Within PBEsol, NiPdSi (space group No. 189) is found to have an elastic constant C44 of 98.71 GPa, a Poisson's ratio (Hill average) of 0.398, a longitudinal speed of sound in a polycrystal of 5.446 km/s, a transverse speed of sound in a polycrystal of 2.244 km/s and an elastic Debye temperature of 326.4 K. Within MEAM (force field), TiV<sub>3</sub> (space group No. 129) is found to have an elastic constant C44 of 72.65 GPa and a Poisson's ratio (Hill average) of 0.258. Within HSE06, ordered Cs<sub>0.5</sub>Rb<sub>0.5</sub>HBr<sub>2</sub> (space group No. 97) is found to have an elastic constant C44 of 3.81 GPa, a Poisson's ratio (Hill average) of 0.298, a longitudinal speed of sound in a polycrystal of 2.195 km/s, a transverse speed of sound in a polycrystal of 1.178 km/s and an elastic Debye temperature of 120.8 K. Within PET-MAD-S 1.6 (machine-learned potential), Ba<sub>4</sub>InMg (space group No. 123) is found to have an elastic constant C44 of 9.40 GPa, a Poisson's ratio (Hill average) of 0.219, a longitudinal speed of sound in a polycrystal of 2.518 km/s, a transverse speed of sound in a polycrystal of 1.510 km/s and an elastic Debye temperature of 136.5 K. Within MACE-MPA-0 (machine-learned potential), Al<sub>6</sub>Cu<sub>3</sub>Mn (space group No. 156) is found to have an elastic constant C44 of 58.88 GPa, a Poisson's ratio (Hill average) of 0.264, a longitudinal speed of sound in a polycrystal of 6.308 km/s, a transverse speed of sound in a polycrystal of 3.574 km/s and an elastic Debye temperature of 481.9 K. AuNi<sub>3</sub>Sb<sub>8</sub> (space group No. 148) was studied in PET-OMat-S (machine-learned potential), where its elastic constant C44 equals 50.83 GPa, its Poisson's ratio (Hill average) equals 0.279, its longitudinal speed of sound in a polycrystal equals 4.106 km/s, its transverse speed of sound in a polycrystal equals 2.275 km/s and its elastic Debye temperature equals 269.3 K. Within PET-OMat-S (machine-learned potential), Au<sub>4</sub>Sn (space group No. 87) is found to have an elastic constant C44 of 16.36 GPa, a Poisson's ratio (Hill average) of 0.445, a longitudinal speed of sound in a polycrystal of 2.769 km/s, a transverse speed of sound in a polycrystal of 0.875 km/s and an elastic Debye temperature of 110.8 K. Within EAM (force field), Fe<sub>7</sub>Ni<sub>2</sub> (space group No. 164) is found to have an elastic constant C44 of 59.82 GPa, a Poisson's ratio (Hill average) of 0.379, a longitudinal speed of sound in a polycrystal of 5.667 km/s, a transverse speed of sound in a polycrystal of 2.500 km/s and an elastic Debye temperature of 375.8 K. Within SevenNet-0 (machine-learned potential), AsBaO<sub>6</sub>V (space group No. 149) is found to have an elastic constant C44 of 29.49 GPa, a Poisson's ratio (Hill average) of 0.333, a longitudinal speed of sound in a polycrystal of 5.400 km/s, a transverse speed of sound in a polycrystal of 2.703 km/s and an elastic Debye temperature of 371.6 K. C40 TaSi2 (space group P6422) was studied in PET-OMat-S (machine-learned potential), where its elastic constant C44 equals 120.4 GPa, its Poisson's ratio (Hill average) equals 0.212, its longitudinal speed of sound in a polycrystal equals 6.276 km/s, its transverse speed of sound in a polycrystal equals 3.795 km/s and its elastic Debye temperature equals 509.8 K. In the lab, it shows a C44 of 143.7 GPa (295 K, resonant ultrasound spectroscopy), a Poisson's ratio of 0.19 (295 K, resonant ultrasound) and a Debye temperature of 465 K (calorimetric, low-temperature specific heat). Within PET-OMAD-S (machine-learned potential), ordered Ta<sub>0.5</sub>Nb<sub>0.5</sub>W (space group No. 123) is found to have an elastic constant C44 of 59.92 GPa, a Poisson's ratio (Hill average) of 0.376, a longitudinal speed of sound in a polycrystal of 4.355 km/s, a transverse speed of sound in a polycrystal of 1.941 km/s and an elastic Debye temperature of 256.0 K. Within PET-OMat-S (machine-learned potential), C<sub>5</sub>HfTa<sub>3</sub>W (space group No. 107) is found to have an elastic constant C44 of 140.8 GPa, a Poisson's ratio (Hill average) of 0.251, a longitudinal speed of sound in a polycrystal of 6.191 km/s, a transverse speed of sound in a polycrystal of 3.571 km/s and an elastic Debye temperature of 526.0 K. Within PBE0+SOC, BeCs<sub>4</sub>P<sub>2</sub> (space group No. 166) is found to have an elastic constant C44 of 4.97 GPa, a Poisson's ratio (Hill average) of 0.301, a longitudinal speed of sound in a polycrystal of 2.605 km/s, a transverse speed of sound in a polycrystal of 1.389 km/s and an elastic Debye temperature of 134.2 K. Within PET-OMat-S (machine-learned potential), Ta2MoPd (space group P4/mmm) is found to have an elastic constant C44 of 74.28 GPa, a Poisson's ratio (Hill average) of 0.347, a longitudinal speed of sound in a polycrystal of 4.630 km/s, a transverse speed of sound in a polycrystal of 2.243 km/s and an elastic Debye temperature of 292.7 K. Within PET-OMat-S (machine-learned potential), MgCu2Zn4 (space group I4/mmm) is found to have an elastic constant C44 of 19.46 GPa, a Poisson's ratio (Hill average) of 0.362, a longitudinal speed of sound in a polycrystal of 4.333 km/s, a transverse speed of sound in a polycrystal of 2.017 km/s and an elastic Debye temperature of 275.4 K. Within r²SCAN, MnNi6Ga (space group P-6m2) (remark: doubtful) is found to have an elastic constant C44 of 66.06 GPa, a highest zone-centre vibration of the computed cell of 299.1 cm⁻¹, a Poisson's ratio (Hill average) of 0.313, a longitudinal speed of sound in a polycrystal of 5.849 km/s, a transverse speed of sound in a polycrystal of 3.050 km/s and an elastic Debye temperature of 454.5 K. ordered ScIn<sub>0.5</sub>Ga<sub>0.5</sub>O<sub>3</sub> (space group No. 148) was studied in PBEsol, where its elastic constant C44 equals 53.01 GPa, its highest zone-centre vibration of the computed cell equals 615.3 cm⁻¹, its energy of mixing from ScInO3 and ScGaO3 in the R-3 structure equals 2.948 meV/atom, its Poisson's ratio (Hill average) equals 0.301, its longitudinal speed of sound in a polycrystal equals 6.795 km/s and its transverse speed of sound in a polycrystal equals 3.625 km/s. CaCu<sub>2</sub>Ga<sub>2</sub>Sc (space group No. 164) was studied in PET-OMAD-S (machine-learned potential), where its elastic constant C44 equals 28.05 GPa, its Poisson's ratio (Hill average) equals 0.251, its longitudinal speed of sound in a polycrystal equals 4.768 km/s, its transverse speed of sound in a polycrystal equals 2.748 km/s and its elastic Debye temperature equals 346.2 K. AuBa<sub>6</sub>Pt<sub>2</sub> (space group No. 162) was studied in PET-MAD-S 1.6 (machine-learned potential), where its elastic constant C44 equals 7.60 GPa, its Poisson's ratio (Hill average) equals 0.316, its longitudinal speed of sound in a polycrystal equals 2.308 km/s, its transverse speed of sound in a polycrystal equals 1.197 km/s and its elastic Debye temperature equals 111.6 K. Within EAM (force field), Al<sub>2</sub>MgPt<sub>5</sub> (space group No. 139) (remark: doubtful: it relaxed to a cell whose proportions differ from the given one's by over 8%) is found to have an elastic constant C44 of 67.69 GPa, a Poisson's ratio (Hill average) of 0.383, a longitudinal speed of sound in a polycrystal of 4.458 km/s, a transverse speed of sound in a polycrystal of 1.944 km/s and an elastic Debye temperature of 263.1 K. Within EAM (force field), CoNi<sub>2</sub>Pt<sub>12</sub> (space group No. 87) is found to have an elastic constant C44 of 97.66 GPa, a highest zone-centre vibration of the computed cell of 202.0 cm⁻¹, an energy of mixing from Pt4Ni and Pt4Co in the I4/m structure of -0.015 meV/atom, a Poisson's ratio (Hill average) of 0.378, a longitudinal speed of sound in a polycrystal of 4.384 km/s and a transverse speed of sound in a polycrystal of 1.944 km/s. NbNi<sub>3</sub> (space group No. 166) was studied in PET-OMat-S (machine-learned potential), where its elastic constant C44 equals 56.33 GPa, its Poisson's ratio (Hill average) equals 0.355, its longitudinal speed of sound in a polycrystal equals 5.795 km/s, its transverse speed of sound in a polycrystal equals 2.747 km/s and its elastic Debye temperature equals 397.3 K. Cr<sub>3</sub>HfN<sub>7</sub>Ti<sub>3</sub> (space group No. 160) was studied in PET-OMat-S (machine-learned potential), where its elastic constant C44 equals 159.8 GPa and its Poisson's ratio (Hill average) equals 0.230. PPdSr (space group No. 187) was studied in SevenNet-0 (machine-learned potential), where its elastic constant C44 equals 15.36 GPa, its Poisson's ratio (Hill average) equals 0.376, its longitudinal speed of sound in a polycrystal equals 4.212 km/s, its transverse speed of sound in a polycrystal equals 1.877 km/s and its elastic Debye temperature equals 224.1 K. Within SevenNet-l3i5 (machine-learned potential), ordered Hf<sub>0.5</sub>Ti<sub>1.5</sub>Pd (space group No. 99) is found to have an elastic constant C44 of 40.68 GPa, a Poisson's ratio (Hill average) of 0.399, a longitudinal speed of sound in a polycrystal of 4.613 km/s, a transverse speed of sound in a polycrystal of 1.894 km/s and an elastic Debye temperature of 248.2 K. Within MACE-MPA-0 (machine-learned potential), Y4Zn3Al (space group R-3m) is found to have an elastic constant C44 of 29.71 GPa and a Poisson's ratio (Hill average) of 0.259. CuAl2Se4 (space group I-42m) was studied in PET-OMat-S (machine-learned potential), where its elastic constant C44 equals 27.08 GPa, its Poisson's ratio (Hill average) equals 0.249, its longitudinal speed of sound in a polycrystal equals 3.791 km/s, its transverse speed of sound in a polycrystal equals 2.192 km/s and its elastic Debye temperature equals 251.5 K. Within PBEsol, GaHgSbTe (space group No. 160) is found to have an elastic constant C44 of 19.21 GPa, a Poisson's ratio (Hill average) of 0.302, a longitudinal speed of sound in a polycrystal of 3.273 km/s, a transverse speed of sound in a polycrystal of 1.744 km/s and an elastic Debye temperature of 184.0 K. InS<sub>2</sub>Y (space group No. 160) was studied in r²SCAN, where its elastic constant C44 equals 11.66 GPa, its Poisson's ratio (Hill average) equals 0.285, its longitudinal speed of sound in a polycrystal equals 3.833 km/s, its transverse speed of sound in a polycrystal equals 2.102 km/s and its elastic Debye temperature equals 235.4 K. Within SevenNet-l3i5 (machine-learned potential), BCaCo<sub>2</sub>P (space group No. 107) is found to have an elastic constant C44 of 28.01 GPa, a Poisson's ratio (Hill average) of 0.285, a longitudinal speed of sound in a polycrystal of 5.351 km/s, a transverse speed of sound in a polycrystal of 2.933 km/s and an elastic Debye temperature of 407.7 K. Ge<sub>2</sub>NiPd<sub>2</sub>Ru (space group No. 137) was studied in PET-OMat-S (machine-learned potential), where its elastic constant C44 equals 27.04 GPa, its Poisson's ratio (Hill average) equals 0.389, its longitudinal speed of sound in a polycrystal equals 4.606 km/s, its transverse speed of sound in a polycrystal equals 1.960 km/s and its elastic Debye temperature equals 269.1 K. Within MACE-MPA-0 (machine-learned potential), CoFeMnNi (space group No. 119) is found to have an elastic constant C44 of 124.4 GPa and a Poisson's ratio (Hill average) of 0.253. In experiments on CoFeMnNi (Fm-3m), the Poisson's ratio is 0.22 (polycrystal).